Compound  Space group  System  Theory  Remark  Result  observed
S1 Se2 Sm2  Pnma  -  r²SCAN+rVV10  -  ΔEf -2.27 eV atom⁻¹  -
Dy5 S5 Si1  C2/m  (010)-oriented surface  RPBE  on (010), N next to Dy, H to Dy and Si  Ea(NH3(g) dissociative adsorption, RPBE) 0.33 eV; activation barrier Ea for NH3(ads) dissociation calculated with the RPBE functional 1.06 eV; DFT-RPBE transition state energy for dissociative chemisorption of NH3 0.326 eV; E_ads(dissociated NH3, adjacent fragments, RPBE) -0.21 eV  -
alpha-germanium telluride  -  (11-20)-oriented surface  the study of adsorption in HSE06 (starting from r²SCAN+rVV10's structures)  -  DFT-HSE06 adsorption energy of atomic oxygen 1.35 eV  -
In2TiO5  Pnma  -  HSEsol  -  ΔEf -2.30 eV atom⁻¹  -
LiNbO3-type zinc metatitanate  R3c  lithium at the zinc position (Li(Zn))  the study of a defect (r²SCAN, against HSE06's band edges)  -  energy of formation of the defect with the Fermi energy at the gap centre, in the growth limit that favours it 0.06 eV  -
Ge1 Mo1 Zr1  Pnma  -  r2SCAN meta-GGA  -  elongation of the crystal's equilibrium form 1.06; flatness of the crystal's equilibrium form 1; fraction of the Wulff shape covered by the predominant {hkl} family 28 %; ⟨γ⟩_Wulff 2.11 J/m²; ΔEf (5 nm particle) -0.358 eV atom⁻¹; sphericity of the equilibrium crystal shape 0.95  -
Cu1 Ge2 Pr1  Cmcm  (111)-oriented surface  r2SCAN meta-GGA  -  surface energy per unit area 0.96 J/m²  -
Ge2 Pt1 Y3  Pnma  -  r2SCAN meta-GGA  -  density 7.16 g cm⁻³; E_hull (compound itself excluded from the hull) 39 meV per atom; cohesive energy per atom 5.39 eV atom⁻¹; density of states at the Fermi energy 0.48 per eV per atom  -
Ca1 N2 Zr1  R-3m  (10-14)-oriented surface  r2SCAN meta-GGA  -  electron affinity χ from a semilocal functional 2.67 eV; ionisation potential from a semi-local functional 3.50 eV  -
Au5 Cd1 Ce1  I-4m2  -  r2SCAN meta-GGA  the magnetic order is undecided  maximum local magnetic moment 1.04 μB; saturation magnetization 0.09 T; spin polarization ratio at the Fermi energy (absolute value) 11 %  -
beta-CdP2  P43212  -  DFT (PBEsol)  -  atomic volume 22.8 Å³/atom  volume 23.04 Å³/atom (diffraction)
Mg2 N3 V1  Cmc21  -  a search for surface states (r²SCAN)  -  computed intrusion of empty surface bands into the bulk gap 0.00 eV; computed energy by which filled surface states extend into the bandgap 0.03 eV; computed combined extension of occupied and unoccupied surface states into the gap 0.03 eV  -
O1 Sc3 Zn3  Fd-3m  (211)-oriented surface  r2SCAN meta-GGA  -  surface energy per unit area 1.59 J/m²  -
Cr1 Mo12 Si23  P1  -  r2SCAN meta-GGA  -  atomic volume 13.4 Å³/atom  -
Ga2 Ir3 La1  P6/mmm  (20-21)-oriented surface  r2SCAN meta-GGA  -  surface energy per unit area 1.60 J/m²  -
In2 Sb1 Te3  Immm  (105)-oriented surface  RPBE  -  surface energy per unit area 0.07 J/m²  -
Ga1 La3 O1 S5  Pnma  -  r2SCAN meta-GGA  -  ΔEf -2.36 eV atom⁻¹  -
Co1 Ir3  P63/mmc  -  r2SCAN meta-GGA  -  atomic volume 13.6 Å³/atom  -
La3Pt8Ga3  C2/m  -  r²SCAN+rVV10  -  density 13.46 g cm⁻³; E_hull (compound itself excluded from the hull) 1 meV per atom; cohesive energy per atom 6.10 eV atom⁻¹; density of states at the Fermi energy 0.33 per eV per atom  -
NiAs-type CoSb  P63/mmc  -  r2SCAN meta-GGA  -  atomic volume 16.7 Å³/atom  volume 16.79 Å³/atom (diffraction)
N1 S1 Sc2  P63/mmc  (10-12)-oriented surface  the study of adsorption in HSE06+D4 (starting from r²SCAN's structures)  -  H adsorption energy (HSE06+D4) -1.65 eV; Cl adsorption energy (HSE06+D4) -4.08 eV; difference in adsorption energies ΔE_ads(H) − ΔE_ads(Cl) from D4-corrected HSE06 2.44 eV  -
Cs1 P5  Pmc21  -  r²SCAN+rVV10  -  bulk modulus B 25 GPa  -
Cu1 Li1 P1  C2/m  -  r2SCAN meta-GGA  -  atomic volume 13.9 Å³/atom  -
Mg2GeO4 (magnesium orthogermanate)  Fd-3m  -  HSE06 hybrid DFT  -  ΔEf -2.42 eV atom⁻¹  -